Crystal & Symmetry & Case & Theory & Remark & Result & measured \\
\hline
ZnSnN2 & R3m & Ag substituting for Zn, 1 in 7 & PBEsol & - & unit-cell edge length a 3.395 Å; lattice parameter c 16.50 Å; average distance from the impurity site to the 4 nearest atoms 2.232 Å; relative variation of the volume per atom 1.427 % & - \\
iron cobalt boride (FeCoB) & Fmmm & - & PBEsol & - & unit-cell edge length a 4.137 Å; unit cell dimension b 6.952 Å; lattice parameter c 7.131 Å; ρ 8.134 g/cc; avg. NN distance r$_{NN}$ 2.108 Å; shortest nearest-neighbor distance 2.068 Å & - \\
TiTaNb2N4 & P3m1 & - & r2SCAN & - & unit-cell edge length a 2.939 Å; lattice parameter c 11.32 Å & - \\
NiO & I4/mmm & Sb substituting for Ni, 1 in 16 & rev-vdW-DF2 & not the ground state & unit-cell edge length a 2.996 Å; lattice parameter c 4.237 Å; average distance from the impurity site to the 6 nearest atoms 2.073 Å; relative variation of the volume per atom 5.792 % & - \\
alpha-trisilicon tetranitride & - & - & PBE & - & unit-cell edge length a 7.812 Å; lattice parameter c 5.662 Å & a = 7.748, c = 5.618 Å (α, 298 K) \\
LaSbTe & P4/nmm & - & PBEsol & - & unit-cell edge length a 4.356 Å; lattice parameter c 9.478 Å; ρ 7.169 g/cc; avg. NN distance r$_{NN}$ 3.166 Å; shortest nearest-neighbor distance 3.080 Å & a = 4.399, c = 9.566 Å (single crystal, 273 K, single-crystal X-ray diffraction) \\
lanthanum iron silicide (LaFeSi) & P4/nmm & - & PBEsol & - & unit-cell edge length a 4.046 Å; lattice parameter c 7.024 Å; ρ 6.437 g/cc; avg. NN distance r$_{NN}$ 2.530 Å; shortest nearest-neighbor distance 2.303 Å & a = 4.11, c = 7.16 Å (tetragonal layered 111-type, powder X-ray diffraction) \\
tin molybdenum sulfide (SnMoS$_4$) & P$\bar{6}$m2 & vanadium on the Mo site, 1 out of 4 & PBE+D3(BJ) & - & unit-cell edge length a 3.373 Å; lattice parameter c 11.74 Å; average distance from the impurity site to the 6 nearest atoms 2.408 Å; relative variation of the volume per atom -0.923 % & - \\
hafnium zirconium nitride (HfZrN$_2$) & C2/m & C on the N site (next to 2 Hf and 4 Zr), C doping level: 12.5% & r2SCAN & - & unit-cell edge length a 10.68 Å; unit cell dimension b 3.228 Å; lattice parameter c 5.614 Å; average distance from the impurity site to the 6 nearest atoms 2.261 Å; relative variation of the volume per atom 1.073 % & - \\
theta-aluminum(III) oxide & C2/m & Ga on the Al site (4-fold site), 1 out of 16 & PBE & - & unit-cell edge length a 11.96 Å; unit cell dimension b 2.947 Å; lattice parameter c 5.682 Å; average distance from the impurity site to the 4 nearest atoms 1.854 Å; relative variation of the volume per atom 0.652 % & - \\
BeSe & P63mc & under -3% of biaxial strain in the (0001) plane & PBEsol & - & unit-cell edge length a 3.511 Å; lattice parameter c 6.036 Å & - \\
spinel cadmium gallium oxide & - & Pb on the Ga site, 1 out of 8 & PBE & - & unit-cell edge length a 8.884 Å; average distance from the impurity site to the 6 nearest atoms 2.309 Å; relative variation of the volume per atom 4.494 % & - \\
tantalum molybdenum selenide (TaMoSe$_4$) & P$\bar{6}$m2 & In on the Mo site, 1 out of 4 & rev-vdW-DF2 & - & unit-cell edge length a 3.449 Å; lattice parameter c 12.81 Å; average distance from the impurity site to the 6 nearest atoms 2.717 Å; relative variation of the volume per atom 3.268 % & - \\
GeO$_8$Si$_3$ & P$\bar{4}$ & - & PBEsol & - & unit-cell edge length a 4.970 Å; lattice parameter c 7.433 Å & - \\
Nb-Mo-Al compound NbMoAl$_{10}$ & R$\bar{3}$ & Si on the Al site (next to 9 Al and 3 Mo), 1 out of 40 & PBE & - & unit-cell edge length a 4.991 Å; lattice parameter c 26.47 Å; average distance from the impurity site to the 12 nearest atoms 2.807 Å; relative variation of the volume per atom -0.428 % & - \\
Hg3In & Pmmn & - & PBE & - & unit-cell edge length a 5.629 Å; unit cell dimension b 6.626 Å; lattice parameter c 5.839 Å; ρ 10.93 g/cc; avg. NN distance r$_{NN}$ 3.310 Å; shortest nearest-neighbor distance 3.307 Å & - \\
CdSeTeZn & Pmm2 & Bi on the Se site, Bi doping level: 25% & PBEsol & - & unit-cell edge length a 4.347 Å; unit cell dimension b 4.356 Å; lattice parameter c 6.073 Å; average distance from the impurity site to the 4 nearest atoms 2.717 Å; relative variation of the volume per atom 3.385 % & - \\
zinc zirconate & R3c & - & PBEsol & - & unit-cell edge length a 5.289 Å; lattice parameter c 14.34 Å; ρ 5.870 g/cc; avg. NN distance r$_{NN}$ 2.008 Å; shortest nearest-neighbor distance 1.998 Å & - \\
cesium hexabromoselenate(IV) & Fm$\bar{3}$m & - & r2SCAN & - & unit-cell edge length a 10.87 Å; ρ 4.259 g/cc; avg. NN distance r$_{NN}$ 2.873 Å; shortest nearest-neighbor distance 2.595 Å & - \\
GaAl3N4 & Pm & Sc substituting for Al (site 2 of 3), 16.7% Sc & PBEsol & - & unit-cell edge length a 5.099 Å; unit cell dimension b 3.182 Å; lattice parameter c 5.494 Å; average distance from the impurity site to the 4 nearest atoms 2.036 Å; relative variation of the volume per atom 4.237 % & - \\
C$_2$NbSi & P3m1 & - & PBEsol & - & unit-cell edge length a 3.194 Å; lattice parameter c 5.505 Å & - \\
indium gallium selenide (InGaSe$_2$) & P6$_3$mc & at a (0001) biaxial strain of -1.5% & PBE+D3(BJ) & - & unit-cell edge length a 3.831 Å; lattice parameter c 16.61 Å & - \\
CaInAl2As & P3m1 & - & PBE & - & unit-cell edge length a 4.379 Å; lattice parameter c 7.396 Å & - \\
C15 Mg$_2$Pr & - & Ca on the Pr site, Ca doping level: 12.5% & PBE & - & unit-cell edge length a 8.745 Å; average distance from the impurity site to the 16 nearest atoms 3.687 Å; relative variation of the volume per atom 0.406 % & - \\
vacancy-ordered double perovskite cesium hexachlorotellurate(IV) & - & - & r2SCAN & - & unit-cell edge length a 10.57 Å & a = 10.45 Å (J1_1 (K2PtCl6 type)) \\
GeO$_8$SiSn$_2$ & Immm & - & PBEsol & - & unit-cell edge length a 6.010 Å; unit cell dimension b 6.375 Å; lattice parameter c 6.491 Å & - \\
scandium indium nitride (Sc$_3$InN$_4$) & Cmmm & Ge on the N site (next to 2 In and 4 Sc), 1 out of 16 & LDA & - & unit-cell edge length a 6.390 Å; unit cell dimension b 9.177 Å; lattice parameter c 3.214 Å; average distance from the impurity site to the 6 nearest atoms 2.457 Å; relative variation of the volume per atom 5.091 % & - \\
In2GaN3 & C2/m & under +2.25% of biaxial strain in the (10-10) plane ({211} on the underlying cubic axes) & LDA & - & unit-cell edge length a 5.378 Å; unit cell dimension b 3.234 Å; lattice parameter c 7.956 Å & - \\
SeSn$_2$Te & R$\bar{3}$m & - & PBEsol & - & unit-cell edge length a 4.321 Å; lattice parameter c 21.23 Å & - \\
Ba4In2S5Te2 & P4/mbm & - & PBE & - & unit-cell edge length a 8.488 Å; lattice parameter c 11.16 Å & a = 8.367, c = 11.04 Å (X-ray diffraction at room temperature) \\
ilmenite-type LiNbO3 & R-3 & Pb substituting for Li, 1 in 8 & PBEsol & - & unit-cell edge length a 5.258 Å; lattice parameter c 14.62 Å; average distance from the impurity site to the 6 nearest atoms 2.418 Å; relative variation of the volume per atom 5.804 % & - \\
Ru-Al compound RuAl$_2$ & I4/mmm & Fe on the Ru site, -0.5% biaxial strain in the (001) plane, 1/9 doping & PBEsol & - & unit-cell edge length a 3.111 Å; lattice parameter c 8.429 Å; average distance from the impurity site to the 14 nearest atoms 2.755 Å; relative variation of the volume per atom -0.392 % & - \\